KCdZn2(BO3)2F (P-31c): theory against experiment

Volume
- measured: 12.81 Å³/atom (295 K, diffraction)
- calculated, r²SCAN: 12.7 Å³/atom
- calculated, r2SCAN+rVV10: 12.53 Å³/atom